Calculated properties

Within DFT (LDA), C1 Zr6 (P-31m, No. 162) is found to have a near-Fermi-level density of states (DOS, window half-width ≈ 0.2 eV) of 1.004 states/eV per atom, a Hill shear modulus of 44.01 GPa, a Hill-averaged Young's modulus of 117.0 GPa, an elastic tensor component C<sub>11</sub> of 180.9 GPa, an elastic tensor component C<sub>12</sub> of 82.04 GPa and an elastic tensor component C<sub>13</sub> of 80.23 GPa.

Within rev-vdW-DF2, Ac4 Ge1 I4 Si1 (P2/m, No. 10) (-1.2% biaxial strain in the (001) plane) (remark: doubtful: the gap is so narrow that the bands may be inverted) is found to have an electron effective mass of 0.31 m_e.

Ni2 Ru3 (Immm, No. 71) was studied in DFT (PBEsol) (remark: without LO-TO splitting), where its ω<sub>max</sub>(Γ) equals 248 cm⁻¹.

Pb1 Ti3 (Pm-3m, No. 221) was studied in PET-OMat-S (machine-learned potential), where its Hill shear modulus equals 27.36 GPa, its Hill-averaged Young's modulus equals 75.47 GPa, its elastic tensor component C<sub>11</sub> equals 112.3 GPa, its elastic tensor component C<sub>12</sub> equals 99.89 GPa, its elastic tensor component C<sub>44</sub> equals 64.41 GPa and its polycrystalline Poisson's ratio ν (Hill average) equals 0.379.

CdSn3O4 (I4mm) (at 2 GPa) was studied in HSE06+D3, where its volume equals 16.0 Å³/atom.

Hf2Mn3Fe (R-3m) (+2.25% biaxial strain in the (10-10) plane) was studied in DFT (PBEsol), where its spin polarization near the Fermi level equals 4.97 %, its maximum local spin moment equals 1.539 Bohr magnetons and its avg. in-plane stress (+ = tension) equals 6.185 GPa.

Co1 In6 (P4/mmm, No. 123) (-2% uniaxial strain along [100]) was studied in DFT (r2SCAN), where its volume equals 22.9 Å³/atom.

Within DFT (r2SCAN), Pt1 Rh2 Sc3 (P4/mmm, No. 123) (-3% biaxial strain in the (001) plane) is found to have a lattice parameter along the a axis of 3.132 Å, a c-axis lattice parameter of 10.15 Å, a ρ of 8.932 g/cm3, a mean NN distance of 2.775 Å, a smallest first-neighbour distance of rhodium of 2.762 Å and a maximum distance from Rh to its first-shell neighbors of 2.776 Å.

CuCN (P6mm) (-1.2% biaxial strain in the (11-20) plane) was studied in DFT (r2SCAN), where its strain along the (11-20) plane normal equals 0.617 %.

Within DFT (LDA), Al2 As2 B3 N3 (R3m, No. 160) (remark: doubtful: it includes the strain energy of another functional's geometry) is found to have a ΔH<sub>f</sub> of -0.58 eV/atom.

Within hybrid DFT (HSE06), chalcopyrite silver gallium selenide (at 1 GPa) is found to have a volume of 24.6 Å³/atom. Measurements on AgGaSe2 (I-42d) at ambient pressure find a volume of 24.42 Å³/atom (diffraction).

Within DFT (r2SCAN), Ru4FeGa5 (P4/mmm) (remark: doubtful) is found to have a net magnetic moment μ of 0.26 μ_B/atom.